formula, symmetry, system, theory, remark, result, observed
rhombohedral HfZr₂WCl₁₂, R3̄m, -, DFT (PBEsol), -, volume 29.0 Å³ per atom, -
Au2AgIn, P-6m2, at 0.5 GPa, PET-OMAD-S (machine-learned potential), -, volume 21.0 Å³ per atom, -
Sc2CS, P3m1, -, PBE0, -, theoretical smallest direct gap 2.844 eV, -
HfZrCN, P4/mmm, -, DFT (PBEsol), -, bulk modulus 264 GPa, -
Ti3Nb3C4, P-3m1, -, DFT (r2SCAN), -, density of states within about 0.2 eV of the Fermi level 0.433 states/eV per atom, -
triclinic HfZr₃O₈, P1, +3% uniaxial deformation along [001], DFT (PBE), -, volume 12.1 Å³ per atom, -
orthorhombic Ag₄AlVO₆, F222, -, hybrid DFT (HSE06), -, theoretical smallest direct gap 1.153 eV, -
8H-ZnS, -, "(0001)-plane biaxial strain: +2%, cell clamped out of plane", GLLB-SC, -, electron effective mass 0.20 electron masses, unstrained ZnS (phase not stated): electron mass = 0.28 m_e (at Γ)
rhombohedral EuZn₃Al₇, R3̄c, -, PBE+U, -, volume 18.4 Å³ per atom, -
cubic Li₂PtIn, F4̄3m, -, DFT (PBE), -, density of states within about 0.2 eV of the Fermi level 0.363 states/eV per atom; mean Fermi velocity 8.591 10⁵ m/s; shear modulus (Hill average) 21.15 GPa; Young's modulus (Hill average) 57.83 GPa; elastic constant C11 81.60 GPa; elastic constant C12 67.94 GPa, -
rhombohedral Cd₂SeTe, R3m, +1% isotropic strain within the (0001) plane, GLLB-SC, -, theoretical smallest direct gap 0.863 eV, -
monoclinic Ga₃AlP₂As₂, Cm, "uniaxial strain ∥ [001]: +1.5%, transverse dimensions constant", DFT (PBE), doubtful, mean electronic relative permittivity 11.54; long-wavelength refractive index (mean over directions) 3.397, -
monoclinic NbW₂MoSi₈, P2/m, -0.5% isotropic strain within the (010) plane, DFT (LDA), -, "density of states within about 0.4 eV of the Fermi level 0.211 states/eV per atom; energy relative to the unstrained cell 0.974 meV/atom; mean in-plane stress, positive in tension -2.281 GPa", -
tetragonal Zr₂Ag, I4/mmm, pressurized to 1.5 GPa, PET-OMAD-S (machine-learned potential), -, volume 20.2 Å³ per atom, Zr2Ag (I4/mmm) at ambient pressure: volume = 21.08 Å³/atom (diffraction)
trigonal MgZn₂O₃, P3m1, -, CHGNet 0.3.0 (machine-learned potential), -, volume 12.3 Å³ per atom, -
tetragonal TaO₂Br, P4/mmm, -, DFT (PBEsol), doubtful, hole mass (harmonic mean over directions) 1.770 m_e, -
hexagonal CaHfPd₁₀, P6/mmm, -, PET-OMat-S (machine-learned potential), without LO-TO splitting, highest zone-center phonon 308 cm⁻¹, -
monoclinic Ge₂In₂STe₄, Cm, -, DFT (r2SCAN), -, lattice constant a 13.52 Å; lattice constant b 5.894 Å; lattice constant c 9.425 Å; density 5.650 g/cm³; mean distance to the nearest neighbour 2.690 Å; β of the conventional cell 134.1 °, -
monoclinic TiSiC₂, Cm, +2.4% isotropic strain within the (001) plane, DFT (PBE), -, longest distance from C to its first shell of neighbours 2.123 Å; strain normal to the (001) plane -1.745 %, -
tetragonal LiTaO₃, P4/mbm, -, DFT (r2SCAN), -, hole mass (harmonic mean over directions) 1.727 m_e, -
YO, F-43m, +1% biaxial strain in the (110) plane, DFT (PBEsol), -, volume 17.9 Å³ per atom, -
trigonal SiGe, P3̄m1, +2.4% isotropic strain within the (0001) plane, DFT (PBEsol), without LO-TO splitting, highest zone-center phonon 469 cm⁻¹, "Si0.5Ge0.5 (diamond-type random alloy, Fd-3m): highest zone-centre phonon = 490 cm⁻¹ (film, 300 K, Raman scattering)"
monoclinic CaHfAg₇Hg₃, Pm, -, DFT (PBEsol), -, formation energy -0.08 eV per atom, -
bcc Mo, -, -, MS2, -, density of states within about 0.2 eV of the Fermi level 0.589 states/eV per atom; mean Fermi velocity 7.987 10⁵ m/s, -